First-principles data

BEEF-vdW gives ε-iron monosilicide (#198) a V/N of 11 Å³/atom.
vdW-DF-cx predicts that MgCu₂ (#227) has a V/N of 14 Å³/atom. Experimentally, it has a volume of 14.42 Å³/atom (diffraction).
rVV10 predicts that magnesium silicide (Mg₂Si) (#225) has a V/N of 21 Å³/atom. As measured, it has a volume of 21.34 Å³/atom (diffraction).
r2SCAN, at 300 K with vibrations gives ZrMo₂ Laves phase a V/N of 18 Å³/atom. As measured, it has a volume of 18.20 Å³/atom (diffraction).
HSEsol gives monoclinic Cu₆Sn₅ a V/N of 17 Å³/atom. In the lab, it shows a volume of 17.78 Å³/atom (diffraction).
rev-vdW-DF2 predicts that α-potassium hydrogen difluoride (#140) has a V/N of 14 Å³/atom. In experiments on it, the volume is 13.68 Å³/atom (diffraction).
DFT-LDA gives rock salt calcium sulphide a V/N of 22 Å³/atom. Experiment gives it a volume of 23.03 Å³/atom (diffraction).
DFT-LDA predicts that C40 vanadium disilicide (#181) has a V/N of 12 Å³/atom. Measurements on it find a volume of 12.82 Å³/atom (diffraction).
HSE06 hybrid DFT gives NaGe3P3 (Pmc21) a V/N of 23 Å³/atom. In the lab, it shows a volume of 22.51 Å³/atom (93 K, diffraction).
r2SCAN meta-GGA predicts that Th₇Rh₃ (#186) has a V/N of 27 Å³/atom. Experimentally, it has a volume of 27.40 Å³/atom (diffraction).
HSEsol gives titanium beryllide (TiBe₁₂) (#139) a V/N of 8 Å³/atom.
vdW-DF3-opt2 predicts that K₄Ge(P₂S₆)₂ (#15) has a V/N of 25 Å³/atom. When K4Ge(P2S6)2 (C2/c) is measured, the volume is 25.91 Å³/atom (293 K, diffraction).
DFT (PBE) gives terbium mononitride (TbN) (#225) a V/N of 15 Å³/atom. When TbN (Fm-3m) is measured, the volume is 15.01 Å³/atom (diffraction).
rev-vdW-DF2 predicts that Ba₃InS₄Cl (#140) has a V/N of 28 Å³/atom. As measured, it has a volume of 27.93 Å³/atom (296 K, diffraction).
vdW-DF-cx gives body-centered tetragonal indium a V/N of 26 Å³/atom. When it is measured, the volume is 26.02 Å³/atom (diffraction).
DFT (PBEsol) predicts that BSb (F-43m) has a V/N of 18 Å³/atom.